PBEsol predicts that MgCdSSe [#156] (at a pressure of 6 GPa) (remark: without LO-TO splitting) has a highest optical phonon frequency at Γ of 381 cm-1.

PBEsol predicts that BaTiN2 [#122] (remark: without LO-TO splitting) has a highest optical phonon frequency at Γ of 845 cm-1.

SevenNet-l3i5 (machine-learned potential) predicts that FeNi$_{2}$ZnN [#123] (remark: without LO-TO splitting) has a highest optical phonon frequency at Γ of 497 cm-1.

PBEsol gives In$_{3}$AuSb$_{4}$ [#121] (in the unit cell of In$_{3}$GaSb$_{4}$) (remark: without LO-TO splitting) a highest optical phonon frequency at Γ of 167 cm-1.

PBEsol predicts that Be$_{2}$SnZn$_{2}$Te$_{5}$ [#44] (remark: without LO-TO splitting) has a highest optical phonon frequency at Γ of 489 cm-1.

HSE06 gives Ag$_{2}$TeI$_{4}$ [#87] (remark: without LO-TO splitting) a highest optical phonon frequency at Γ of 131 cm-1.

MACE-MPA-0 (machine-learned potential) predicts that Al2B2PAs3 [Cm] (remark: without LO-TO splitting) has a highest optical phonon frequency at Γ of 432 cm-1.

r2SCAN gives LiLu$_{2}$RuO$_{6}$ [#14] (-1.6% strain applied along the [010] axis) (remark: without LO-TO splitting) a highest optical phonon frequency at Γ of 693 cm-1.

SevenNet-0 (machine-learned potential) gives Pd$_{3}$Ir$_{3}$GeSi$_{2}$ [#174] (remark: without LO-TO splitting) a highest optical phonon frequency at Γ of 374 cm-1.

PET-OMat-S (machine-learned potential) gives Hf2N2Se [P63/mmc] (-0.75% biaxial strain in the (0001) plane) (remark: without LO-TO splitting) a highest optical phonon frequency at Γ of 630 cm-1.

HSE06 predicts that MnRhPtGa [#216] (in the unit cell of MnRhPtAl) (remark: without LO-TO splitting) has a highest optical phonon frequency at Γ of 248 cm-1.

EAM (force field) predicts that Co$_{2}$AgAl [#156] (+2% strain applied along the [1$\bar{1}$00] axis) (remark: without LO-TO splitting) has a highest optical phonon frequency at Γ of 295 cm-1.

PET-OMat-S (machine-learned potential) gives YFe2Ga2C [P4/mmm] (remark: without LO-TO splitting) a highest optical phonon frequency at Γ of 524 cm-1.

SevenNet-0 (machine-learned potential) predicts that open-framework Si (Si24) [Cmcm] (+0.5% biaxial strain in the (010) plane) (remark: without LO-TO splitting) has a highest optical phonon frequency at Γ of 428 cm-1. In experiments on unstrained Si (diamond cubic, Fd-3m), the highest zone-centre phonon is 520 cm⁻¹ (single crystal, micro-Raman).

r2SCAN gives CsTlSnF$_{6}$ [#149] (remark: without LO-TO splitting) a highest optical phonon frequency at Γ of 552 cm-1.

SevenNet-l3i5 (machine-learned potential) predicts that MoPt$_{2}$Ag [#123] (remark: without LO-TO splitting) has a highest optical phonon frequency at Γ of 246 cm-1.

PBEsol predicts that CuSiAsSe [#160] (in the unit cell of CuSiAsS) (remark: without LO-TO splitting) has a highest optical phonon frequency at Γ of 476 cm-1.

PBEsol predicts that ScAgSe$_{2}$ [#160] (-1.5% strain applied along the [0001] axis) (remark: without LO-TO splitting) has a highest optical phonon frequency at Γ of 277 cm-1.

HSE06+D3(BJ) gives Al4TeSeS2 [R3m, #160] (under 4 GPa pressure) (remark: without LO-TO splitting) a highest optical phonon frequency at Γ of 510 cm-1.

LDA predicts that SnGeBi$_{2}$Te$_{5}$ [#160] (remark: without LO-TO splitting) has a highest optical phonon frequency at Γ of 175 cm-1.

PBEsol predicts that TaNb$_{2}$Au$_{6}$ [#166] (at a pressure of 8 GPa) (remark: without LO-TO splitting) has a highest optical phonon frequency at Γ of 208 cm-1.

MACE-MPA-0 (machine-learned potential) gives Hf2Ti2P [P-3m1] (remark: without LO-TO splitting) a highest optical phonon frequency at Γ of 363 cm-1.

r2SCAN predicts that V$_{8}$Rh [#139] (-1.2% strain applied along the [001] axis) (remark: without LO-TO splitting) has a highest optical phonon frequency at Γ of 330 cm-1.

PET-MAD-S 1.6 (machine-learned potential) gives BaPdInGa [#160] (remark: without LO-TO splitting) a highest optical phonon frequency at Γ of 177 cm-1.